DFT results

DFT-PBEsol predicts that LaCo$_2$Ga (No. 166) (remark: without LO-TO splitting) has a highest zone-center phonon of 275 cm⁻¹. DFT (LDA) predicts that CaMg2PAs (P3m1) (remark: without LO-TO splitting) has a highest zone-center phonon of 318 cm⁻¹. DFT-HSE06 predicts that InB$_3$P$_2$As$_2$ (No. 156) (remark: without LO-TO splitting) has a highest zone-center phonon of 793 cm⁻¹. DFT-PBEsol predicts that LiZrNO (No. 59) (remark: without LO-TO splitting) has a highest zone-center phonon of 593 cm⁻¹. DFT-HSE06 gives MoIr (No. 187) (remark: without LO-TO splitting) a highest zone-center phonon of 187 cm⁻¹. Experiment gives SrMoO4 (I41/a) a highest zone-centre phonon of 887 cm⁻¹ (powder, Raman). DFT-PBEsol predicts that scheelite-type strontium molybdate (remark: without LO-TO splitting) has a highest zone-center phonon of 882 cm⁻¹. rVV10 gives Hf$_2$GeS$_4$Se$_2$ (No. 8) (remark: without LO-TO splitting) a highest zone-center phonon of 340 cm⁻¹. Experimentally, unstrained PbS (Fm-3m) has a highest zone-centre phonon of 65.04 cm⁻¹ (300 K, zone-centre TO phonon). PET-OMAD-S (machine-learned potential) gives galena (lead sulfide) (-1% biaxial strain in the (111) plane) (remark: without LO-TO splitting) a highest zone-center phonon of 79 cm⁻¹. DFT-HSE06 predicts that Ru$_2$AlSi (No. 225) (-0.5% uniaxial strain along [110]) (remark: without LO-TO splitting) has a highest zone-center phonon of 367 cm⁻¹. DFT-r2SCAN predicts that calcium silicon nitride (No. 122) (remark: without LO-TO splitting) has a highest zone-center phonon of 927 cm⁻¹. PET-OMat-S (machine-learned potential) predicts that MnPd2Pb (Fm-3m) (+2.4% biaxial strain in the (001) plane, other dimensions held) (remark: without LO-TO splitting) has a highest zone-center phonon of 131 cm⁻¹. DFT-r2SCAN gives Sr$_2$LuPO$_6$ (No. 225) (started as C2/m) (remark: without LO-TO splitting) a highest zone-center phonon of 845 cm⁻¹.